DFT results

tetragonal Ag5Ca4La (space group P4/mmm); r2SCAN; nearest-neighbour Ca–Ag distance: 3.19 Å; nearest-neighbour La–Ag distance: 3.27 Å
orthorhombic CoFe2Ni3 (space group Cmmm); r2SCAN; free-carrier plasma energy without interband screening: 6.72 eV; lowest bare plasma energy over all polarisations: 6.57 eV; energy of the lowest plasmon mode: 11.70 eV; localised surface plasmon Q factor (−ε_1/ε_2) for 633 nm light: 0.12; solar absorptivity of the opaque material: 34 %; T_vis of a 10 nm film: 16 %
monoclinic Ho2(CO3)(OH)4 (space group P21/c); r2SCAN+rVV10; electric field gradient V_zz at C: 2.83 ×10²¹ V/m²; (V_xx − V_yy)/V_zz at the C site: 0.21
HfRh2P2 (space group P-3m1); r2SCAN; CIE L*: 72; CIE a*: 2; CIELAB b*: -4; colour coordinate C* (CIELAB): 4
trigonal CsGdO8S2 (space group P-3); r2SCAN; magnetization M: 0.58 μB/atom
monoclinic AuCLa3 (space group C2/m); r2SCAN; shear modulus: 18.0 GPa; tensile modulus: 48.1 GPa; Poisson ratio: 0.34; density: 7.58 g cm⁻³; bulk modulus: 46.6 GPa; universal anisotropy index (5G_V/G_R + K_V/K_R − 6): 0.60
rhombohedral C34CoO4 (space group R-3m); r2SCAN+rVV10; electric field gradient V_zz at Co: 17.4 ×10²¹ V/m²; (V_xx − V_yy)/V_zz at the Co site: 0.00; size of the Co NMR quadrupolar coupling C_Q: 177 MHz; highest Co NQR frequency: 37.8 MHz
CrP4O12 (space group C2/c); r2SCAN+U; electric field gradient V_zz at Cr: -6.00 ×10²¹ V/m²; (V_xx − V_yy)/V_zz at the Cr site: 0.57; size of the Cr NMR quadrupolar coupling C_Q: 21.7 MHz; highest Cr NQR frequency: 11.4 MHz
monoclinic C14H10Br2HgN4S2 (space group C2/c); r2SCAN+rVV10; pressure coefficient of the band gap dE_g/dP: -75.0 meV/GPa; calculated bandgap volume deformation potential α_V: 0.99 eV; calculated dE_g^dir/d ln V: 0.75 eV; bulk modulus: 13.2 GPa
monoclinic AcK3Se6Sm2 (space group C2/m); r2SCAN+rVV10; hole eff. mass (a direction): 0.67 m_0; hole effective mass along [010]: 0.67 m_0; effective hole mass along the ab-plane normal: 2.8 m_0
cubic MoPdTiZr (space group F-43m); r2SCAN; C_abs/V of a small sphere in water (400–700 nm): 10 μm²/μm³; C_abs/V of a small sphere in water (700–1350 nm): 3.2 μm²/μm³
orthorhombic Ni7Pt3 (space group Pmm2); r2SCAN; ⟨V_Bader⟩(Ni): 10.6 Å^3; ⟨V_Bader⟩(Pt): 16.0 Å^3
monoclinic F7LaPd (space group P21/c); r2SCAN; bulk elastic modulus: 42 GPa
Sr2Pt4Ge3As (space group P-4m2); r2SCAN; Fermi-level density of states g(E_F) in the presence of SOC: 0.44 per eV per atom
monoclinic PdSe4Ti2 (space group C2/m); r2SCAN (remark: metallic, and in good metals electrons carry most of the heat); Pugh ratio (K/G): 2.37; longitudinal acoustic velocity: 4.36 km/s; shear wave velocity: 2.27 km/s; mean sound velocity v_m: 2.53 km/s; θ_Debye: 278 K; theoretical minimum κ_L: 0.67 W m-1 K-1
tetragonal Co4Fe3Ge (space group P4/mmm); r2SCAN; avg. Im ε_inter for λ from 800 to 2500 nm: 20
orthorhombic BaGe2Ir2 (space group Fddd); r2SCAN; imaginary dielectric function ε_2 (interband only) at 0.5 eV: 42; imaginary dielectric function ε_2 (interband only) at 0.75 eV: 28; imaginary dielectric function ε_2 (interband only) at 1 eV: 23; imaginary dielectric function ε_2 (interband only) at 1.25 eV: 16; imaginary dielectric function ε_2 (interband only) at 1.5 eV: 12; imaginary dielectric function ε_2 (interband only) at 2 eV: 10
monoclinic Fe3Ni7 (space group C2/m); r2SCAN; magnetization M: 1.42 μB/atom; vs experimental value: Fe0.3Ni0.7 (alloy, Fm-3m): saturation moment per atom = 1.26 μB (magnetisation)
K4Tl3ScO8 (space group R-3m); r2SCAN shifted to the HSE06 gap; refractive index in the long-wavelength limit: 2.05; high-frequency dielectric constant: 4.22; index of refraction at 589 nm: 2.15; optical anisotropy Δn in the long-wavelength limit: 0.154; 589 nm birefringence: 0.187; direct absorption onset at α = 1 μm⁻¹: 2.92 eV
tetragonal Ru4TaZr5 (space group P4/mmm); r2SCAN; real relative permittivity (n² − k²) at 633 nm: 2.0; Im(ε) at 633 nm: 24
tetragonal HfLa2N2Te2 (space group I4/mmm); r2SCAN; E_above_hull: 73 meV/atom; atomization energy per atom: 5.87 eV per atom; density: 7.66 g cm⁻³; formation energy per atom including spin-orbit coupling: -1.818 eV per atom
C10H8MnN6O4S2 (space group P-1); r2SCAN+rVV10; 3d orbital population per Mn atom (occupied states): 5.1; occupied Mn 3d band center relative to the valence band maximum: -2.22 eV; 2p orbital population per C atom (occupied states): 2.4; occupied C 2p band center relative to the valence band maximum: -6.38 eV; 2p orbital population per O atom (occupied states): 4.5; occupied O 2p band center relative to the valence band maximum: -4.54 eV
monoclinic CuMg3Sr (space group P21/m); r2SCAN; Sr 4d partial density of states at the Fermi level per eV per Sr atom: 0.79; Cu 3d partial density of states at the Fermi level per eV per Cu atom: 0.049
cubic CRh3Sr (space group Pm-3m); r2SCAN; electric field gradient V_zz at Sr: 0.00 ×10²¹ V/m²; electric field gradient V_zz at Rh: 0.15 ×10²¹ V/m²; (V_xx − V_yy)/V_zz at the Rh site: 0.00; electric field gradient V_zz at C: 0.00 ×10²¹ V/m²
C40 NbSi2 (space group P6422); r2SCAN; ⟨V_Bader⟩(Nb): 13.7 Å^3; ⟨V_Bader⟩(Si): 15.0 Å^3
monoclinic As2MnO8Sr (space group C2/m); r2SCAN+SOC; MAE density: 0.045 MJ/m³; E_MAE: 0.045 meV per magnetic atom
tetragonal B2CNPd2Y2 (space group P4mm); r2SCAN; real relative permittivity (n² − k²) at 633 nm: 4.8; Im(ε) at 633 nm: 9.1
hexagonal Al3CoIrNiZr3 (space group P-6); r2SCAN; bulk elastic modulus: 153 GPa
triclinic Ba11S26Ta6 (space group P1); r2SCAN+rVV10; heat of formation: -1.87 eV per atom
C18H12CuIN6S2 (space group P-1); HSE06; calculated band gap E_g: 2.00 eV
monoclinic Au2Nb4Ta3 (space group C2/m); r2SCAN (remark: metallic, and in good metals electrons carry most of the heat); Pugh ratio (K/G): 3.06; longitudinal acoustic velocity: 4.53 km/s; shear wave velocity: 2.16 km/s; mean sound velocity v_m: 2.43 km/s; θ_Debye: 277 K; theoretical minimum κ_L: 0.72 W m-1 K-1
Mg3PtN (space group Pm-3m); r2SCAN; nearest-neighbour Mg–N distance: 2.08 Å; nearest-neighbour Mg–Pt distance: 2.95 Å